Calculated properties

In2Ga3As5 (R3m, #160), neutral In interstitial (In_i), cell size N_atoms = 30
functional: PBEsol+D3
calculated E_LUMO − E_HOMO: 0.000 eV

Si4C3Ge (Amm2, #38), As at the Ge position (AsGe), 1-in-4 replacement
functional: PET-OMAD-S (machine-learned potential)
ΔE_sub: -0.33 eV

In3GaAl2As2Sb4 (Cm, #8)
functional: DFT (PBE)
E_mix (ref. Ga2AlAsSb2 and In2AlAsSb2, both Cm): 0.175 meV/atom

LaFe2Ge2 (I4/mmm), (100) surface, 10.2 Å film
functional: MACE-MPA-0 (machine-learned potential)
γ_surf: 1.32 J m⁻²

(010) GaAlP2 surface (Pmc21, #26), 6.7-Å-thick slab
functional: DFT (PBE)
mean nearest-neighbor separation: 2.317 Å
extent of the slab's atomic coordinates along the surface normal: 4.896 Å
min. internuclear distance: 2.272 Å

(001) Ti2VC3 surface (Immm, #71), 4.5-Å-thick slab
functional: DFT (PBEsol)
work function: 3.84 eV

(100) LiBGeO4 surface (I-4, #82), 9.1-Å-thick slab
functional: RPBE
ionization potential (IP): 6.95 eV

diamond-cubic Ge (Fd-3m)
functional: PET-MAD-S 1.6 (machine-learned potential)
cell volume per atom: 23.0 Å³ per atom
measured: volume 22.63 Å³/atom (diffraction)

NbWS3Se (P3m1, #156), with +2% equibiaxial strain applied parallel to (0001)
functional: GFN1-xTB (tight binding)
N(E) within ~0.4 eV of EF: 0.503 states/eV per atom

Hf3N2 (R3m), (11-20) surface, 8.0 Å film
functional: DFT (PBE)
γ_surf: 2.21 J m⁻²

CdZnTe2 (R3m, #160), neutral Te interstitial (Te_i), 28-atom supercell, referenced to the pure elements
functional: DFT (PBE)
E_f: 1.56 eV

zinc-blende ZnSe (F-43m)
functional: DFT (PBEsol)
cell volume per atom: 22.4 Å³ per atom
measured: volume 22.76 Å³/atom (diffraction)

SnSiO4 (Pmn21, #31)
functional: r2SCAN meta-GGA
remark: doubtful: it includes the strain energy of another functional's geometry
formation enthalpy: -2.28 eV/atom

Ta2VNbO10 (Amm2, #38)
functional: WC
remark: doubtful
reciprocal of the direction-averaged inverse hole effective mass: 2.727 m₀

Zr2Pt2SeS7, two-dimensional (2D) nanosheet
functional: DFT (PBE)
calculated bandgap: 0.99 eV

(110) half-Heusler ZrCoBi surface, 8.8-Å-thick slab
functional: r2SCAN meta-GGA
calculated Eg (direct): 0.411 eV